First-principles data

Task: estimate the PW91 result for hexagonal FeGe.
Answer: D(E) averaged from about 0.2 eV below to about 0.2 eV above EF 0.779 states/eV per atom, spin polarization near EF -49.93 % and maximum local spin moment 1.404 μB
Experimentally, FeGe (P6/mmm) has an ordered moment of 1.5 μB (B35-type hexagonal kagome (CoSn type), single crystal, for Fe, neutron scattering).

Task: estimate the HSE06@PBE result for KLaO₆Sn₂ in P4/mmm, #123 (+2% biaxial strain in the (001) plane).
Answer: calculated band-gap energy 2.8 eV